We ran PBEsol on AlAuNiZr (#164) and found that its bulk modulus is 157 GPa.

We ran MACE-MPA-0 (machine-learned potential) on MnAu3S4 (I-42m) (remark: doubtful: it relaxed to a cell whose proportions differ from the given one's by over 8%) and found that its highest zone-centre vibration of the computed cell is 260.9 cm⁻¹.

We ran r²SCAN on Ga6NbTi (#123) (on the lattice of TiNbAl6) and found that its resistivity from phonons at 300 K (in the basal plane) is 20.77 μΩ cm, its resistivity from phonons at 300 K (along c) is 23.91 μΩ cm, its electron-phonon coupling constant λ is 0.172 and its electrons' mean free path at 300 K is 12.79 nm.

We ran r²SCAN on InY2Se (#166) and found that its resistivity times mean free path, ρλ (in the basal plane) is 21.65 10⁻¹⁶ Ω m² and its resistivity times mean free path, ρλ (along c) is 23.57 10⁻¹⁶ Ω m².

We ran HSE06 on RbLaF4 (P4/mmm) (remark: doubtful: it includes the strain energy of another functional's geometry) and found that its formation energy is -3.9 eV/atom.

We ran HSE06 on CuZnV4C2 (#187) and found that its density of states within about 0.2 eV of the Fermi level is 0.579 states/eV per atom.

We ran r²SCAN on PtPdCr6N2 (#225) (+6.75% shear strain between [001] and [110]) (remark: doubtful) and found that its mean distance to the nearest neighbour is 2.049 Å, its shortest distance from Pt to its first shell of neighbours is 2.628 Å and its longest distance from Pt to its first shell of neighbours is 2.756 Å.

We ran r²SCAN+D3(BJ) on PtKO6I (#149) and found that its calculated band gap is 2.6 eV.

When Mg2SrAs2 (#164) (+4.5% uniaxial strain along [0001], other dimensions held) is calculated with GW (G0W0 from PBEsol), the calculated band gap is 2.0 eV.

We ran HSE06 on W3Ti2C2N3 (#156) and found that its magnetic moment is 0.1 μB/atom.

When SnMgPb2Te4 (#166) is calculated with PBE0, the volume is 32 Å³/atom.

When NaY2AgSe4 (P2/m) (at 1 GPa) is calculated with r²SCAN, the lattice constant a is 7.078 Å, the lattice constant b is 4.112 Å, the lattice constant c is 7.113 Å, the density is 5.326 g/cm³, the mean distance to the nearest neighbour is 2.874 Å and the shortest distance from Ag to its first shell of neighbours is 2.921 Å.

We ran r²SCAN on Ag3CrS4 (#215) (on the lattice of CrAg3Se4) (remark: without LO-TO splitting) and found that its highest zone-center phonon is 387 cm-1.

We ran PBEsol on SnNbTa (#107) and found that its resistivity at 300 K is 22 μΩ cm.

We ran mBEEF on Zr2Mg (#12) and found that its density of states within about 0.4 eV of the Fermi level is 0.768 states/eV per atom.

When L12 Fe3Ga (Pm-3m) is calculated with r²SCAN, the volume is 12 Å³/atom. When it is measured, the volume is 12.67 Å³/atom (diffraction).